DFT results

We ran HSE06 on a (11-20) slab of TlCdSbBr6 (No. 149) (3.6 Å slab) and found that its calculated E_gap is 2.86 eV.
We ran HSE06 on a (101) slab of Sc3RhCo2 (No. 123) (11.8 Å slab) and found that its calculated E_gap is 0.00 eV.
We ran HSE06+D3 on an ultrathin sheet of ZrSnS3Se (No. 31) (3L) and found that its calculated E_gap is 0.86 eV.
When Pt5Ge2 (C2/c) is calculated with r2SCAN, the calculated E_gap is 0.00 eV.
We ran AM05 on a (100) slab of inverse trirutile Cr2WO6 (9.1 Å slab) (remark: not the ground state; doubtful: the gap is so narrow that the bands may be crossed or inverted) and found that its calculated E_gap is 0.07 eV.
We ran HSE06 on a (11-20) slab of LaMnSbO6 (No. 149) (7.7 Å slab) and found that its calculated E_gap is 3.10 eV.
When a (001) slab of TiNbGe (No. 139) (14.2 Å slab) is calculated with HSE06, the calculated E_gap is 0.00 eV.
Experimentally, bulk Si (4-layer polytype, P63/mmc) has a band gap of 1.2 eV (optical transmission). We ran PBEsol on a (10-11) slab of 2H-Si (7.3-Å-thick slab passivated with hydrogen) and found that its calculated E_gap is 0.98 eV.
We ran HSE06 on ordered Hg0.2Zn0.8Se0.2Te0.8 (No. 8) and found that its calculated E_gap is 0.83 eV.
We ran r2SCAN+SOC on Pd2Sn4Sb (R-3m) and found that its calculated E_gap is 0.00 eV.
When BeZn4S5 (No. 160) is calculated with HISS, the calculated E_gap is 4.19 eV.
When a (010) slab of Ga2AlAsTe3 (No. 8) (4.1 Å slab) is calculated with HSE06, the calculated E_gap is 2.59 eV.
When Fe4Al3Si (No. 123) is calculated with HSE06, the calculated E_gap is 0.00 eV.
We ran PBEsol+D3(BJ) on La2STe2 (No. 36) and found that its calculated E_gap is 1.19 eV.
When Ni4CoAu2In3 (No. 6) is calculated with HSE06, the calculated E_gap is 0.00 eV.
When Mg6GeO8 (No. 225) is calculated with HSE06, the calculated E_gap is 6.10 eV.
We ran BEEF-vdW on a (110) slab of CoGaGe (No. 216) (5.9 Å slab) and found that its calculated E_gap is 0.00 eV.
When a (10-10) slab of VMoF6 (No. 148) (4.5 Å slab) is calculated with HISS, the calculated E_gap is 2.99 eV.
When a (110) film of Fe2Ge (about 11 Å thick, with Co for the outermost Fe) is calculated with HISS, the calculated E_gap is 0.00 eV.
We ran WC on a (110) slab of Zr2PdGa (No. 123) (6.4 Å slab) and found that its calculated E_gap is 0.00 eV.
When bulk Cr2AlC (P63/mmc) is measured, the band gap is 0 eV (a metal, no gap). We ran HSE12s on a (11-20) slab of Cr2AlC (No. 166) (4.2 Å slab) and found that its calculated E_gap is 0.00 eV.
We ran r2SCAN+SOC on a (001) slab of RuRh2 (No. 139) (17.0 Å slab) and found that its calculated E_gap is 0.00 eV.
When Ti4Mo5 (I4/mmm) is calculated with PBEsol, the calculated E_gap is 0.00 eV.
We ran r2SCAN+rVV10 on BeCd3SeTe3 (No. 8) and found that its calculated E_gap is 1.23 eV.
We ran HSE06 on a (001) slab of La2Rh2Zn (No. 15) (7.7 Å slab) and found that its calculated E_gap is 0.00 eV.
Measurements on HfSiO4 (amorphous) find a band gap of 6.0 eV. We ran HSE06@PBE on HfSiO4 (I41/amd) and found that its calculated E_gap is 7.48 eV.
We ran HSE06 on ScIn3AlN5 (Imm2) and found that its calculated E_gap is 1.54 eV.
We ran HSE06 on a (10-10) slab of TaW6 (No. 148) (6.8 Å slab) and found that its calculated E_gap is 0.00 eV.
We ran HSE06 on the (100) surface of Ta2VRu5 (Pbam) (8.0 Å film) and found that its calculated E_gap is 0.00 eV.
We ran vdW-DF2 on the (100) surface of Np2Pt2In (P4/mbm) (3.8 Å film) (remark: not the ground state) and found that its calculated E_gap is 0.00 eV.
We ran LDA on a (111) slab of Mg2C (No. 225) (9.4 Å slab) and found that its calculated E_gap is 0.86 eV.
When Ti3MoS4Se2Te2 (Cm) is calculated with HSE06+D3(BJ), the calculated E_gap is 0.27 eV.